DFT results

According to r2SCAN+rVV10, CuIn5S8 thiospinel has a crystal density of 4.87 g/cm^3, a decomposition energy ΔEd (compound minus competing phases) of -15 meV per atom and an energy of cohesion of 3.73 eV/atom. When Cu0.5In2.5S4 (alloy, spinel, Fd-3m) is measured, the density is 4.85 g/cm³ (X-ray density).
At the r2SCAN+rVV10 level, RuSi [P4/nmm] shows a B0 of 224 GPa.
At the r2SCAN level, HfTaN2 [Pbcm] shows a volume per atom of 11 Å3/atom.
According to r2SCAN, Be8B2Cl5F17 [Pm] has a net magnetic moment μ of 0.0 μ_B/atom.
According to r2SCAN+U, Cd2Mn3O8 [C2/m] (remark: the magnetic order is undecided) has a net magnetic moment μ of 0.7 μ_B/atom.
According to r2SCAN, a (112)-oriented Mo5PtGe2 surface [I4/mcm] has a work function Φ of 4.3 eV.
According to r2SCAN, FeNi3 [C2/m] has a net magnetic moment μ of 1.3 μ_B/atom. In experiments on FeNi3 (Pm-3m), the saturation moment per atom is 1.183 μB (magnetic induction).
At the r2SCAN+rVV10 level, the (1-10) surface of RhAs11S12Br12 [P1] shows a specific surface energy of 0.3 J m⁻².
According to r2SCAN+rVV10, Se3O4 [P3121] has a net magnetic moment μ of 0.0 μ_B/atom.
According to a search for surface states (r2SCAN), Mg4InPTe4 [Cmc21] (remark: may differ on a face or cut of like energy) has a theoretical extension of empty surface states into the gap from the conduction band edge of 0.00 eV, a theoretical band gap narrowing due to occupied surface states of 0.00 eV and a theoretical part of the energy gap Eg taken up by surface states of 0.00 eV.
At the r2SCAN level, Pt3AuS4 [Cmmm] shows a shear modulus G of 26 GPa and a tensile modulus of 74 GPa.
According to HSE06, Th2B2O7 [P-1] has a volume per atom of 11 Å3/atom.
According to r2SCAN, an interstitial He atom in Sc6Ta2C7 [Fm-3m] (remark: in a cell of 15 atoms) has a binding energy (BE) of one additional He atom of -0.99 eV and a relaxation volume of one He interstitial of 2.7 Å³.
According to r2SCAN+rVV10, a (010)-oriented Zn2InSbN4 surface [Pmn21] has an E_vac − E_VBM of 5.7 eV.
At the r2SCAN+rVV10 level, Mo2CCl2 [P-3m1] shows a theoretical electronic band gap of 0.5 eV.
At the r2SCAN level, a (10-10)-oriented Al3BC3 surface [P-3c1] shows a specific surface energy of 1.9 J m⁻².
According to an optimally tuned hybrid (PBE-based, with a spin-orbit correction), ZnSc3Ga5TiO15 [C2/m] has an excess of the minimum direct energy gap over Eg as predicted by the optimally tuned hybrid of 0.00 eV.
According to r2SCAN, a neutral Ga-site vacancy in ZrAuGa [P63mc] has a change in total supercell magnetisation on introducing a vacancy of 0.00 μ_B.
At the r2SCAN+D4 level, a neutral Se-site vacancy in Pt2GaGeSe8 [C2/m] (at the Se-rich extreme) shows a ΔEf of 0.8 eV.
According to HSE06+D3, CrSnAs2 [I212121] (remark: the magnetic order is undecided) has a largest site-resolved magnetic moment of 3.47 μ_B, a μ_0M_s of 0.49 T and a FM stabilisation energy against the most favourable competing order of 2 meV per magnetic atom.
According to r2SCAN+rVV10, MoB2S4 [P-6] has a crystal density of 3.61 g/cm^3, a decomposition energy ΔEd (compound minus competing phases) of 30 meV per atom and an energy of cohesion of 5.09 eV/atom.
At the HSE06 without dispersion (on r2SCAN+rVV10's structures) level, stannous telluride [Pnma] (scheme: MBD-FI, parts: layers) shows a HSE06 exfoliation energy without dispersion correction of 9.6 meV Å⁻².
According to G0W0@r2SCAN, Ga2AlS4 [P-3m1] has a theoretical Eg (G0W0) of 2.97 eV.
According to r2SCAN+rVV10, a (10-1)-oriented Bi3SbS6 surface [P21/m] has a specific surface energy of 0.3 J m⁻².
At the r2SCAN level, Zn4Mo4O15(O2) [Cm] shows a crystal density of 4.73 g/cm^3 and an energy of cohesion of 4.90 eV/atom.
According to G0W0@r2SCAN (with r2SCAN's spin-orbit coupling added), pyrite-type MgSe2 [Pa-3] has a theoretical lowest direct G₀W₀ quasiparticle gap including SOC of 3.42 eV and a theoretical offset of the smallest direct gap above the band gap in G0W0 with SOC of 0.19 eV.
According to r2SCAN+U+rVV10, CaTi4O8 [P-1] has a net magnetic moment μ of 0.0 μ_B/atom.
According to r2SCAN+rVV10, Tl3ZnCl5 [I4/mcm] has an enthalpy of formation of -1.3 eV/atom.
According to r2SCAN+rVV10, Ag3Al5S9 [P21] has a net magnetic moment μ of 0.0 μ_B/atom.
According to r2SCAN+rVV10, In7Ga5S18 [Cm] has a net magnetic moment μ of 0.0 μ_B/atom.
At the r2SCAN level, Zr4Pb3C2 [P3m1] shows a net magnetic moment μ of 0.0 μ_B/atom.
According to r2SCAN+U, scaled to measurement, calcite CaCO3 [R-3c] has a Mn²⁺ emission energy (r2SCAN+U) of 2.00 eV.